crystal	space group	case	method	remark	result	measured
Sn4S5Se3	Cm	-	PBE+D3(BJ)	doubtful	mean electron effective mass 0.33 m_e	-
NiCoRu	P2_1/m, No. 11	-	RPBE	-	density of states within about 0.2 eV of the Fermi level 1.404 states/eV per atom; spin polarisation near the Fermi level -16.97 %; largest spin moment on one atom 1.191 μB	-
Al2GaInN4	I-4, No. 82	(100)-oriented surface, 9.2 Å thick film	DFT-PBE	-	ionization energy 4.8 eV	-
elpasolite YNaCs2F6	Fm-3m, No. 225	-	DFT (LDA)	-	computed widest gap near the Fermi level 6.532 eV; computed gap between filled and empty levels 6.532 eV	-
SnCa2P2Cl2	Pm, No. 6	Si_P (site 2 of 4), with 25% silicon	DFT-PBEsol	-	lattice constant a 7.434 Å; lattice constant b 3.905 Å; lattice constant c 12.55 Å; mean distance from the doped site to its nearest neighbour 2.500 Å; change in volume per atom 0.615 %	-
TiSrO3	R3m, No. 160	-	SevenNet-0+D3(BJ) (machine-learned potential)	-	highest zone-centre vibration of the computed cell 817.2 cm⁻¹	-
Ti2PbBaO6	Imm2, No. 44	-	DFT-PBE	-	density 6.709 g/cm³; mean distance to the nearest neighbour 2.017 Å; lattice constant a 5.752 Å; lattice constant b 7.868 Å; lattice constant c 5.866 Å; mean distance from Ba to its 12 nearest neighbours 2.871 Å	-
Ga2NP	P3m1, No. 156	-	PET-OMAD-S (machine-learned potential)	-	elastic constant C44 49.17 GPa	-
MoNbS2Se2	P-6m2, No. 187	Se_Mo^×, pure-element reservoirs, 24-atom supercell	DFT-PBE	doubtful: it includes the strain energy of another functional's geometry	formation energy 5.1 eV	-
NbTaCN	Cm, No. 8	-	PET-MAD-S 1.6 (machine-learned potential)	-	bulk modulus 256 GPa	-
AlGa7N8	F-43m	-	PBEsol+D3(BJ)	doubtful: it includes the strain energy of another functional's geometry	energy of mixing from AlN and GaN in the F-43m structure 2.358 meV/atom	-
4H-PbI2	-	two-dimensional (2D) nanosheet, 1-layer slab	r²SCAN+rVV10	-	electron affinity 3.7 eV	-
Ti2ZrHfN4	P-1, No. 2	Bi_Ti, 1 of 8 replaced	DFT-r2SCAN	-	density of states within about 0.4 eV of the Fermi level 0.367 states/eV per atom	-
Sn2SiGeO8	Pm, No. 6	-	GW (G₀W₀@PBEsol)	-	computed band gap 2.8 eV	-
L12 Al3Hf	-	-	DFT-PBEsol	-	density of states within about 0.2 eV of the Fermi level 0.445 states/eV per atom	-
InGa2Sb3	I-4m2	(100) surface, 4.4 Å film	DFT-PBEsol	-	electron affinity 4.0 eV	-
VCrO3	R3c, No. 161	-	DFT-PBEsol	-	density of states within about 0.4 eV of the Fermi level 0.434 states/eV per atom; spin polarisation near the Fermi level -93.04 %; largest spin moment on one atom 1.940 μB	-
CdAg3	P6_3/mmc, No. 194	(0001)-oriented surface, 7.1 Å thick film	DFT-PBEsol	-	work function 4.5 eV	-
wurtzite ZnO	-	(10-10)-oriented surface, 11.2 Å thick film	PW91	-	ionization energy 6.0 eV	ionisation energy = 8 eV ((10-10) face)
cinnabar-type HgTe	-	Sb_Hg, 1 of 12 replaced	DFT-PBE	-	lattice constant a 4.663 Å; lattice constant c 10.68 Å; mean distance from the doped site to its 2 nearest neighbours 2.959 Å; change in volume per atom -1.980 %	-
B2 ScRu	Pm-3m	Nb substituting for Sc, 1 in 16	MACE-MPA-0 (machine-learned potential)	-	substitution energy -0.7 eV	-
AlLaBaO4	I4mm, No. 107	V_Ba^×, pure-element reservoirs, 35-atom supercell	MACE-MPA-0+D3(BJ) (machine-learned potential)	-	formation energy 7.1 eV	-
Li2Ag	R3m	(11-20) surface, 4.4 Å film	DFT-PBEsol	-	density of states within about 0.2 eV of the Fermi level 0.464 states/eV per atom	-
Ir2SbAsS2	P2_1, No. 4	(001)-oriented surface, 11.8 Å thick film	DFT-PBEsol	-	surface energy 1.4 J/m2	-